## ZnAl2SnN4 (Pm)
DFT-PBEsol results
remark: doubtful
static permittivity: 10.7

## Hf3VCo2Ge3 (Amm2)
DFT-PBEsol results
remark: without LO-TO splitting
top optical phonon: 313 cm-1

## Hf2CoIr2NiAl2 (P-4m2)
DFT (r2SCAN) results
energy of formation: -0.86 eV/atom

## RhCo3C (Pm-3m)
r²SCAN+SOC results
density of states within about 0.2 eV of the Fermi level: 0.834 states/eV per atom
largest spin moment on one atom: 1.773 μB
largest orbital moment on one atom, in size: 0.105 μB

## TiMoSeTe3 (P-6m2), in the NbMoSeTe3 lattice
hybrid DFT (HSE06) results
density of states within about 0.4 eV of the Fermi level: 0.254 states/eV per atom

## Sc3Au2In (P4/mmm)
SevenNet-l3i5 (machine-learned potential) results
energy of formation: -0.69 eV/atom

## YRu2BP (Cmcm)
MACE-MPA-0 (machine-learned potential) results
volume: 15.1 Å³/atom

## D019 V3Sn (P63/mmc), -0.5% biaxial strain in the (0001) plane
PET-MAD-S 1.6 (machine-learned potential) results
volume: 15.3 Å³/atom
lab value: unstrained V3Sn (P63/mmc): volume = 15.99 Å³/atom (diffraction)

## C2N2Se4 (P21/c)
optB88-vdW results
remark: doubtful: it includes the strain energy of another functional's geometry
energy of formation: 0.45 eV/atom

## TiV4W (F-43m)
DFT-PBEsol results
bulk modulus: 206 GPa

## MnPd4CuGa2 (P4/mmm), 6 GPa
DFT (r2SCAN) results
net moment: 0.00 μB/atom

## Ti5TaSb2 (P-4m2)
DFT (LDA) results
remark: doubtful: the average over energy may be far from the value at the Fermi level itself, and can even change the other way
density of states within about 0.2 eV of the Fermi level: 1.615 states/eV per atom

## Cu2In3Sn2 (C2/m)
DFT-PBEsol results
remark: without LO-TO splitting
top optical phonon: 162 cm-1

## ScSnF5 (Immm)
DFT (r2SCAN) results
energy of formation: -3.39 eV/atom

## Li2WS4 (I-42m)
rev-vdW-DF2 results
bulk modulus: 14 GPa

## Cd3Hg3Se5Te (C2/m)
DFT (r2SCAN) results
energy of formation: -0.33 eV/atom